Simulation summary

- monoclinic Al1 Cu2 In1 O4 [C2/m], -1.6% uniaxial strain along [010]: DFT (LDA) effective mass of electrons 0.53 m0
- Co2RuSi6 [P-3m1]: DFT-PBEsol enthalpy of formation -0.48 eV/atom
- monoclinic Cl2 Hf1 P2 Pt1 [P2/m]: DFT-PBE average DOS within approximately ±0.2 eV of the Fermi level 0.297 states/eV per atom
- tetragonal Li2 Se4 Sn1 Zn1 [I-4], -1% biaxial strain in the (001) plane: DFT-PBE cell volume per atom 25.3 Å³ per atom; vs measured: unstrained Li2 Se4 Sn1 Zn1 (Pc): volume = 24.45 Å³/atom (296 K, diffraction)